We ran rVV10 on Ge2InGaTe5 in P3m1 (at 2 GPa) and found that its change in volume is -4.826 %.
We ran DFT (PBE) on cadmium selenate in Cmcm (+1.5% uniaxial strain along [100]) and found that its hole mass (harmonic mean over directions) is 1.754 m_e, its energy relative to the unstrained cell is 0.858 meV/atom and its uniaxial stress, positive in tension is 1.228 GPa.
When InAlO3 in I4/mcm is calculated with SCAN (remark: doubtful), the hole mass (harmonic mean over directions) is 2.207 m_e.
When platinum silicide in Pm-3m is calculated with RPBE, the volume is 14.8 Å³/atom. In experiments on PtSi (Pnma), the volume is 14.95 Å³/atom (diffraction).
When Mg5ZnO6 in C2/m is calculated with DFT (PBE), the hole mass (harmonic mean over directions) is 1.692 m_e.
We ran MACE-MPA-0 (machine-learned potential) on ScGe2NbO6 in Amm2 and found that its bulk modulus is 77 GPa.
We ran DFT (PBE) on Zn4Te3S in P-43m and found that its hole mass (harmonic mean over directions) is 0.216 m_e.
We ran rev-vdW-DF2 on TaMoS4 in P-6m2 and found that its formation energy is -1.10 eV/atom.
We ran DFT (PBE) on WMnZnAl9 in P-6m2 and found that its density of states within about 0.4 eV of the Fermi level is 0.442 states/eV per atom, its spin polarisation near the Fermi level is -11.73 % and its largest spin moment on one atom is 1.599 μB.
We ran DFT (PBEsol) on Hf3MoN4 in Cmmm and found that its formation energy is -1.51 eV/atom.
When MgCu2VO4 in P-6m2 (-1.5% biaxial strain in the (0001) plane) is calculated with AM05+U (remark: doubtful), the density of states within about 0.2 eV of the Fermi level is 0.109 states/eV per atom.
We ran DFT (PBEsol) on Li2PtGa in F-43m (remark: without LO-TO splitting) and found that its highest zone-center phonon is 434 cm-1.
We ran PET-MAD-S 1.6 (machine-learned potential) on BaAlGa in P-6m2 and found that its elastic constant C44 is 24.62 GPa, its Poisson's ratio (Hill average) is 0.230, its longitudinal speed of sound in a polycrystal is 4.088 km/s, its transverse speed of sound in a polycrystal is 2.421 km/s and its elastic Debye temperature is 257.7 K.
We ran rev-vdW-DF2 on WMoS6 in Amm2 and found that its density is 4.627 g/cm³, its mean distance to the nearest neighbour is 2.258 Å, its lattice constant a is 4.663 Å, its lattice constant b is 4.531 Å, its lattice constant c is 16.04 Å and its mean distance from the S site to its first shell of neighbours is 2.336 Å.
We ran SevenNet-0 (machine-learned potential) on titanium orthosilicate in P2 (-2.4% uniaxial strain along [010]) and found that its energy relative to the unstrained cell is 2.115 meV/atom and its uniaxial stress, positive in tension is -1.628 GPa.
When Pb3GeSn2 in Cm is calculated with DFT (r2SCAN), the mean distance from the Pb site to its 4 nearest neighbours is 2.919 Å.
We ran DFT (PBEsol) on diiron phosphide in P4/nmm and found that its magnetic moment is 0.90 μB/atom. Experiment gives Fe2P (hexagonal Fe2P type, P-62m) a saturation moment per atom of 0.9567 μB (magnetisation).
We ran DFT (PBE) on Hf3ZrN4 in Cmmm (+2% biaxial strain in the (001) plane) and found that its longest distance from N to its first shell of neighbours is 2.359 Å and its strain normal to the (001) plane is -1.350 %.
We ran rVV10 on HfGeTi2O8 in Pmm2 and found that its hole mass (harmonic mean over directions) is 2.041 m_e.
When Mg2Zn2Se3Te in Pm is calculated with PET-OMAD-S (machine-learned potential), the bulk modulus is 49 GPa.
When manganese aluminum in Pm-3m is calculated with DFT (PBE) (remark: not the ground state), the formation energy is -0.11 eV/atom. Experiment gives MnAl (phase not stated) a formation enthalpy of -43.4 kJ/mol.
We ran PET-MAD-S 1.6+D3(BJ) (machine-learned potential) on tetradymite-type Sb2SeTe2 in R-3m (-1.5% uniaxial strain along [11-20]) and found that its lowest optical phonon at the zone centre (negative if imaginary) is 43.96 cm⁻¹.
We ran DFT (PBEsol) on Ba2ZnO3 in C2/c and found that its formation energy is -2.33 eV/atom.
When Zr5SiN8 in R-3m is calculated with PET-MAD-S 1.6 (machine-learned potential) (remark: without LO-TO splitting), the highest zone-center phonon is 832 cm-1.